DFT results

With r2SCAN+D4, we obtain for silver orthophosphate in P-3m1, #164 (-0.5% uniaxial strain along [11-20]) an average volume per atom of 13.6 Å3/atom. Experiment gives unstrained Ag3PO4 (P-43n) a volume of 13.68 Å³/atom (diffraction).

With SevenNet-l3i5 (machine-learned potential), we obtain for Sc4Sb3Se in Pmm2, #25 an average volume per atom of 24.7 Å3/atom.

Calculations on CaPbSO6 in P312, #149 with HSE06 yield an average volume per atom of 12.3 Å3/atom.

With LDA, we obtain for SnSi4C in Imm2, #44 an average volume per atom of 18.0 Å3/atom.

Calculations on Sr3ZnO4 in Cmmm with MACE-MPA-0 (machine-learned potential) yield an average volume per atom of 16.1 Å3/atom.

With r2SCAN, we obtain for ZnPbP2 in I-42d an average volume per atom of 23.9 Å3/atom.

Calculations on ZrGa2-type TiAl2 (-3% biaxial strain in the (100) plane) with rev-vdW-DF2 yield an average volume per atom of 15.2 Å3/atom. In experiments on unstrained TiAl2 (Cmmm), the volume is 16.09 Å³/atom (diffraction).

With r2SCAN, we obtain for L12 Ni3Sn an average volume per atom of 12.5 Å3/atom. Experiment gives Ni3Sn (Pm-3m) a volume of 13.03 Å³/atom (diffraction).